First-principles data

When Sr2Zn3InAl4 (P-4m2) is calculated with DFT (r2SCAN), the density of states within about 0.4 eV of the Fermi level is 0.304 states/eV per atom.
We ran HSE06@PBE on the (11-20) surface of CdHgZnTe3 (P3m1) (4.5 Å film) and found that its calculated smallest direct gap is 2.488 eV.
We ran B1WC on a neutral vacancy on the arsenic sublattice (VAs) (site 1 of 4) in As2Ga3P (#156) (calculated in a cell of 36 atoms) (remark: doubtful) and found that its net spin moment of the cell is 1 μB and its largest spin moment on one atom is 0.117 μB.
When neutral hydrogen in an interstitial position (H_i) in Pb5SSe3Te (#107) (relative to the pure elements, supercell of 30 atoms) is calculated with r²SCAN+rVV10, the defect formation energy is 1.9 eV.
When the (110) surface of Hf2Au3 (I4/mmm) (9.8 Å film) is calculated with GAM, the density of states within about 0.2 eV of the Fermi level is 0.796 states/eV per atom.
We ran rev-vdW-DF2 on S6SeTeW4 (#6) and found that its volume is 19 Å³/atom.
We ran r²SCANh on a neutral vacancy on the scandium sublattice (VSc) (site 4 of 5) in InN7Sc5Y (#160) (calculated in a cell of 42 atoms) (remark: doubtful: the run may have ended in a false, metastable or unconverged electronic or spin state) and found that its calculated widest gap near the Fermi level is 1.125 eV, its net spin moment of the cell is 1 μB and its largest spin moment on one atom is 0.171 μB.
When a neutral Sb vacancy (9-fold site) in Cs3KAg2Sb2 (Pm) (32-atom cell, from the pure elements) is calculated with DFT-LDA (remark: doubtful: it includes the strain energy of another functional's geometry), the defect formation energy is 2.7 eV.
We ran HSEsol on the (1 0 0) face of Pb2SeTe (#31) (film thickness 11.1 Å) (remark: doubtful: it includes the strain energy of another functional's geometry) and found that its surface energy is 0.4 J/m2.
When the (11-20) surface of CoAg (P3m1) (4.0 Å film) is calculated with DFT (PBEsol), the calculated band gap is 0.0 eV.
We ran DFT (r2SCAN) on a (100) film of Fr2SnI4 (about 12 Å thick (on the ordered crystal's own axes), with Cl for the outermost I) and found that its electron affinity is 2.9 eV.
We ran DFT-LDA on bismuth substituting for selenium (BiSe) (site 1 of 6) in Cd2MgSe3 (#1) (substitution level 1/12) (remark: doubtful: the moment doesn't fit the electron count, so bands are partly filled on this k-mesh) and found that its net spin moment of the cell is 0.556 μB and its largest spin moment on one atom is 0.164 μB.
When a neutral Rb antisite on the K site in cubic RbK₂Bi (Fm3̄m) (32-atom host supercell, chemical potentials taken from the elemental phases) is calculated with SevenNet-l3i5 (machine-learned potential), the defect formation energy is 0.1 eV.
When the (0 1 0) face of STi3 (#63) (film thickness 9.2 Å) is calculated with hybrid DFT (HSE06), the calculated band gap is 0.0 eV. Experimentally, bulk STi3 (phase not stated) has a band gap of 0 eV (metallic, no gap).
We ran DFT-LDA on Ru6SiV5 (#65) and found that its density of states within about 0.4 eV of the Fermi level is 1.078 states/eV per atom.
We ran DFT (r2SCAN) on a neutral Al vacancy (next to 3 Ag and 9 Al) in TiAgAl3 (R3m) (35-atom cell) and found that its mean outward shift of the defect site's first shell of neighbours is -0.011 Å and its largest shift of a host atom is 0.060 Å.
We ran TM on P substituting for O (site 1 of 3) in K2SrTa2O7 (I4/mmm) (1 in 14) and found that its calculated widest gap near the Fermi level is 0.747 eV and its calculated gap between filled and empty levels is 0.000 eV. As measured, undoped K2SrTa2O7 (I4/mmm) has a band gap of 3.8 eV (powder, diffuse reflectance).
We ran DFT (r2SCAN) on AlGa3Pt2Sc2 (#8) and found that its shortest distance between two atoms is 2.506 Å.
When CaMn7O12 (Im-3) is calculated with r²SCAN+rVV10 (remark: not the ground state), the density of states within about 0.4 eV of the Fermi level is 0.150 states/eV per atom, the spin polarisation near the Fermi level is 99.83 % and the largest spin moment on one atom is 3.557 μB.
We ran DFT (r2SCAN) on a neutral vacancy on the aluminum sublattice (VAl) (site 2 of 4) in Al4Pt2TaTi (#25) (relative to the pure elements, supercell of 32 atoms) and found that its defect formation energy is 2.3 eV.
We ran DFT (r2SCAN) on CCaFO3Rb (#187) (remark: doubtful) and found that its hole mass (harmonic mean over directions) is 1.611 m_e.
We ran hybrid DFT (HSE06) on the (10-10) surface of Ni3Au2CuSn6 (P-31m) (12.2 Å film) and found that its density of states within about 0.2 eV of the Fermi level is 0.397 states/eV per atom.
When P3SSc4 (#65) is calculated with DFT-LDA, the density of states within about 0.4 eV of the Fermi level is 0.254 states/eV per atom.
We ran PBEsol+D3(BJ)-ATM on the (0 1 0) face of KNa2P (#59) (film thickness 16.0 Å) and found that its electron affinity is 2.1 eV.
We ran hybrid DFT (HSE06) on gallium substituting for silicon (GaSi) in chalcopyrite cadmium silicon phosphide (substitution level 1/8) and found that its calculated widest gap near the Fermi level is 1.957 eV and its calculated gap between filled and empty levels is 0.000 eV. As measured, undoped CdSiP2 (chalcopyrite, I-42d) has a band gap of 2.2 eV (298 K).
When Rh substituting for Si in Si2CN4 (Aea2) (12.5% Rh) is calculated with DFT (PBEsol), the net spin moment of the cell is 1 μB and the largest spin moment on one atom is 0.345 μB.
We ran hybrid DFT (HSE06) on neutral interstitial selenium (Se_i) in PScSeZr (#160) (calculated in a cell of 52 atoms) and found that its density of states within about 0.4 eV of the Fermi level is 0.280 states/eV per atom.
We ran DFT-LDA on phosphorus substituting for antimony (PSb) in SbTe5 (#10) (substitution level 1/4) (remark: doubtful: the cells may differ in a second way, such as a distortion that only some of them made, so their differences needn't come from the stated change) and found that its density of states within about 0.4 eV of the Fermi level is 0.390 states/eV per atom.
We ran DFT (r2SCAN) on Se3Ta2 (#11) and found that its shortest distance between two atoms is 2.512 Å.
When tantalum substituting for zirconium (TaZr) in Al3Au2Hf2RhZr (#38) (substitution level 1/4) is calculated with hybrid DFT (HSE06) (remark: doubtful: it includes the strain energy of another functional's geometry), the substitution energy is 1.4 eV.
When a 2D form of PtS6SnTi (#146) (3-layer slab) is calculated with HSE06+D3 (remark: doubtful: the cells may differ in a second way, such as a distortion that only some of them made, so their differences needn't come from the stated change), the calculated smallest direct gap is 1.902 eV.
When neutral interstitial uranium (U_i) in USb2 (uranium diantimonide) (#129) (U-rich limit, 24-atom supercell) is calculated with DFT (r2SCAN) (remark: doubtful: it includes the strain energy of another functional's geometry), the defect formation energy is 2.3 eV.